First-principles data

hexagonal CdTe, pressurized to 4 GPa | r2SCAN (remark: doubtful: two programs disagree under PBEsol) | orientation-averaged phonon thermal conductivity at 300 K 2.338 W/m·K | κL perpendicular to c at 300 K 2.162 W/m·K | κL,c(300 K) 2.689 W/m·K | isotropic average of the lattice thermal conductivity tensor at 300 K in the absence of isotopic disorder 2.358 W/m·K [experiment: CdTe (F-43m) at ambient pressure: thermal conductivity 7.5 W/(m K) (300 K), thermal conductivity 6 W/(m K) (298 K, approximate value)]
tetragonal AlCuTa₂ in #139 | AM05 (remark: doubtful: it includes the strain energy of another functional's geometry) | formation energy per atom -0.09 eV/atom
orthorhombic Al₄As₄InSb in #44 | PET-OMAD-S (machine-learned potential) | VRH shear modulus G 30.81 GPa | E_Hill 78.96 GPa | Hill-averaged Poisson ratio 0.281 | calculated Vickers hardness (empirical relation) 4.652 GPa | vL (polycrystal) 4.873 km s⁻¹ | S-wave velocity of the polycrystalline material 2.688 km s⁻¹
tetragonal As₂Si₂TaTi in #99 | MS-PBEl | formation energy per atom -0.57 eV/atom
monoclinic Hg₃MgSeTe₃ in #8 | PBEsol | bulk modulus K 41 GPa
ScCu2GaO4 in P-3m1, +0.75% biaxial strain in the (0001) plane | r2SCAN | length of lattice vector a 3.123 Å | c-axis lattice parameter 11.41 Å | mass per unit volume 5.271 g/cm3 | average distance from each atom to its closest neighbor 1.895 Å | minimum distance from O to its nearest neighbors 1.832 Å | d_max from O to its first coordination shell 2.042 Å
tetragonal BaN₂Zr in #129, pressurized to 8 GPa | PBEsol | mean atomic volume 16.7 Å³ per atom
tetragonal Au₄BP in #123 | r2SCAN | formation energy per atom 0.48 eV/atom
cubic CdNiPbRh in #216 | HSE06 | mean atomic volume 16.5 Å³ per atom
Na3HF2 in Immm, -0.8% uniaxial strain along [001] | evGW0@r2SCAN | computed bandgap 8.82 eV
tetragonal AgCuTi₄ in #123, at the lattice parameters of Ti₄AuAg | HISS | electronic density of states near the Fermi level (within about 0.2 eV) 0.354 states/eV per atom
rhombohedral Hg₃S₄Zn in #160 | LDA | lowest ω_opt(Γ) (< 0 if imaginary) 21.19 cm-1
trigonal AlGaNP in #156, pressurized to 1.5 GPa | LAK | mean atomic volume 15.7 Å³ per atom
rhombohedral CaMgSe₂ in #166 | PBEsol | εs 14.1
Hf2N in Pnnm | SevenNet-0 (machine-learned potential) | formation energy per atom -1.30 eV/atom
monoclinic CuGe₃NiO₈ in #8, -2.25% (100) biaxial strain, out-of-plane dimension fixed | PET-OMat-S (machine-learned potential) | lowest ω_opt(Γ) (< 0 if imaginary) 148.9 cm-1
ScLiGaAl in Pmmm | PBEsol | formation energy per atom -0.40 eV/atom
monoclinic AgAlCu in #9 | PET-OMat-S (machine-learned potential) | bulk modulus K 110 GPa
Na2Ba in P63/mmc | PET-OMAD-S (machine-learned potential) | mean atomic volume 43.7 Å³ per atom [experiment: volume 47.33 Å³/atom (diffraction)]
orthorhombic N₃WZr₂ in #71 | MACE-MPA-0 (machine-learned potential) | VRH shear modulus G 56.24 GPa | E_Hill 157.9 GPa | Hill-averaged Poisson ratio 0.404 | vL (polycrystal) 5.958 km s⁻¹ | S-wave velocity of the polycrystalline material 2.394 km s⁻¹ | Debye characteristic temperature from elastic data 357.5 K
orthorhombic Au₂K₂SSe in #26 | r2SCAN (remark: doubtful: two programs disagree under PBEsol) | b-axis length 5.921 Å | average distance from S to its 2 nearest neighbors 2.329 Å
tetragonal Ag₂GeHgS₄ in #121 | PET-OMAD-S (machine-learned potential) | mean atomic volume 22.4 Å³ per atom
CsNaCdS2 in I-4m2 | TPSS | formation energy per atom -0.98 eV/atom
Mg2In2O5 in R3m, -1.5% uniaxial strain along [0001] | PBEsol | computed direct gap Eg,dir 1.647 eV